DFT results

Calculations on rhombohedral FeBr3 (R-3) (-1.2% biaxial strain in the (0001) plane) with rVV10 yield a frequency of the lowest Γ-point optical mode (negative values denote imaginary frequencies) of 51.88 cm-1. Calculations on damiaoite (PtIn2) (at 1 GPa) with SevenNet-0 (machine-learned potential) yield a frequency of the lowest Γ-point optical mode (negative values denote imaginary frequencies) of 110.3 cm-1. With DFT (PBE), we obtain for tetragonal Li2PdH4 (I4/mmm) (+3% biaxial strain in the (001) plane, other dimensions held) a frequency of the lowest Γ-point optical mode (negative values denote imaginary frequencies) of 129.7 cm-1 and a mean clamped-ion dielectric constant of 4.569. Calculations on cubic Ge3N4 (I-43d) with DFT (PBEsol) yield a frequency of the lowest Γ-point optical mode (negative values denote imaginary frequencies) of 141.8 cm-1 and a mean clamped-ion dielectric constant of 5.752. Calculations on tetragonal AlPS4 (P-42c) (+3% biaxial strain in the (001) plane, other dimensions held) with PET-MAD-S 1.6+D3(BJ) (machine-learned potential) yield a frequency of the lowest Γ-point optical mode (negative values denote imaginary frequencies) of 52.63 cm-1. Calculations on GaIn2BBi4 (P3m1) with PET-OMat-S (machine-learned potential) yield a frequency of the lowest Γ-point optical mode (negative values denote imaginary frequencies) of 16.60 cm-1. With EAM (force field), we obtain for L10 AuAg (+1.5% uniaxial strain along [100]) a frequency of the lowest Γ-point optical mode (negative values denote imaginary frequencies) of 99.69 cm-1. With DFT (PBEsol), we obtain for cubic CsGeBr3 (Pm-3m) a frequency of the lowest Γ-point optical mode (negative values denote imaginary frequencies) of -36.87 cm-1. With DFT (r2SCAN), we obtain for GaAl2As3 (P3m1) (-2.4% biaxial strain in the (0001) plane) a frequency of the lowest Γ-point optical mode (negative values denote imaginary frequencies) of 62.93 cm-1. Calculations on trigonal AgInAsCl (P3m1) (-2% biaxial strain in the (0001) plane) with DFT-LDA yield a frequency of the lowest Γ-point optical mode (negative values denote imaginary frequencies) of 25.67 cm-1. Calculations on L12 TiPt3 (Pm-3m) (-2.4% biaxial strain in the (001) plane) with MEAM (force field) yield a frequency of the lowest Γ-point optical mode (negative values denote imaginary frequencies) of 122.5 cm-1. When BP (F-43m) is measured, the electronic permittivity is 7.8 (300 K). Calculations on rhombohedral BP (R-3m) with DFT (PBE) yield a frequency of the lowest Γ-point optical mode (negative values denote imaginary frequencies) of 202.3 cm-1 and a mean clamped-ion dielectric constant of 9.821. Calculations on Ca3ZnO4 (Imm2) with MACE-MPA-0 (machine-learned potential) yield a frequency of the lowest Γ-point optical mode (negative values denote imaginary frequencies) of -87.22 cm-1. Calculations on CaZnO2 (P-4m2) (-1.5% biaxial strain in the (001) plane) with MACE-MPA-0+D3(BJ) (machine-learned potential) yield a frequency of the lowest Γ-point optical mode (negative values denote imaginary frequencies) of 193.6 cm-1. Calculations on trigonal PdAgAuIn (P3m1) with PET-OMat-S (machine-learned potential) yield a frequency of the lowest Γ-point optical mode (negative values denote imaginary frequencies) of 51.47 cm-1. Calculations on trigonal ordered In0.5Ga0.5P (P3m1) (+1.6% biaxial strain in the (0001) plane, other dimensions held) with DFT (PBEsol) (remark: doubtful: the pseudopotential, basis or grid may have caused an error) yield a frequency of the lowest Γ-point optical mode (negative values denote imaginary frequencies) of 61.06 cm-1. With PET-OMAD-S (machine-learned potential), we obtain for AlB2-type MgB2 (P6/mmm) (+4.5% uniaxial strain along [1-100], other dimensions held) a frequency of the lowest Γ-point optical mode (negative values denote imaginary frequencies) of 310.5 cm-1. With MACE-MPA-0+D3(BJ) (machine-learned potential), we obtain for rhombohedral NaNbSe3 (R3c) a frequency of the lowest Γ-point optical mode (negative values denote imaginary frequencies) of 28.52 cm-1. With rev-vdW-DF2, we obtain for hexagonal ordered W0.5Mo0.5Se2 (P-6m2) a frequency of the lowest Γ-point optical mode (negative values denote imaginary frequencies) of 24.06 cm-1. In the lab, unstrained WSe2 (P63/mmc) shows a refractive index of 4.5. With PBE+D3(BJ), we obtain for 2H-WSe2 (P63/mmc) (-1.5% biaxial strain in the (0001) plane) a frequency of the lowest Γ-point optical mode (negative values denote imaginary frequencies) of 28.00 cm-1, a mean clamped-ion dielectric constant of 13.09 and a zero-frequency electronic refractive index (directional average) of 3.618. Calculations on orthorhombic TiSiO4 (Cmmm) (+0.5% biaxial strain in the (010) plane) with PET-MAD-S 1.6 (machine-learned potential) yield a frequency of the lowest Γ-point optical mode (negative values denote imaginary frequencies) of 80.98 cm-1. Experiment gives GeO2 (P42/mnm) an electronic permittivity of 4.1 (in the basal plane). Experiment gives GeO2 (amorphous) a refractive index of 1.607 (at 589 nm). With DFT (PBEsol), we obtain for α-PbO2-type GeO2 (Pbcn) a frequency of the lowest Γ-point optical mode (negative values denote imaginary frequencies) of 188.3 cm-1, a mean clamped-ion dielectric constant of 4.527 and a zero-frequency electronic refractive index (directional average) of 2.128. With PET-MAD-S 1.6+D3(BJ) (machine-learned potential), we obtain for trigonal InBNP (P3m1) (-0.8% biaxial strain in the (0001) plane) a frequency of the lowest Γ-point optical mode (negative values denote imaginary frequencies) of 132.9 cm-1. With PET-OMAD-S+D3(BJ) (machine-learned potential), we obtain for epsilon-InSe (P-6m2) (+3% biaxial strain in the (0001) plane, other dimensions held) a frequency of the lowest Γ-point optical mode (negative values denote imaginary frequencies) of 19.64 cm-1. With MACE-MPA-0 (machine-learned potential), we obtain for anti-K2NiF4-type Ca4As2O (+1% uniaxial strain along [001]) a frequency of the lowest Γ-point optical mode (negative values denote imaginary frequencies) of 68.28 cm-1. With PBE+D3(BJ), we obtain for trigonal IrSe2 (P-3m1) (+2.4% biaxial strain in the (0001) plane, other dimensions held) a frequency of the lowest Γ-point optical mode (negative values denote imaginary frequencies) of 146.9 cm-1. Calculations on monoclinic CaCdSi2O6 (C2/c) with DFT (PBEsol) yield a frequency of the lowest Γ-point optical mode (negative values denote imaginary frequencies) of 74.60 cm-1, a mean clamped-ion dielectric constant of 3.292 and a zero-frequency electronic refractive index (directional average) of 1.815. Calculations on lonsdaleite Ge (-1.2% biaxial strain in the (0001) plane) with DFT (PBE) yield a frequency of the lowest Γ-point optical mode (negative values denote imaginary frequencies) of 51.12 cm-1. With DFT (PBEsol), we obtain for rhombohedral MgAl (R-3m) (-2% uniaxial strain along [1-100]) a frequency of the lowest Γ-point optical mode (negative values denote imaginary frequencies) of 151.4 cm-1. Calculations on orthorhombic WRuIrCo (Pmmm) (-0.75% uniaxial strain along [100]) with MACE-MPA-0 (machine-learned potential) yield a frequency of the lowest Γ-point optical mode (negative values denote imaginary frequencies) of 114.1 cm-1. Calculations on trigonal MgCuNF (P3m1) with DFT (PBEsol) yield a frequency of the lowest Γ-point optical mode (negative values denote imaginary frequencies) of -122.9 cm-1. Calculations on tetragonal K4PtNiH4 (P4/mmm) (-1% uniaxial strain along [110]) with MACE-MPA-0+D3(BJ) (machine-learned potential) yield a frequency of the lowest Γ-point optical mode (negative values denote imaginary frequencies) of 32.00 cm-1.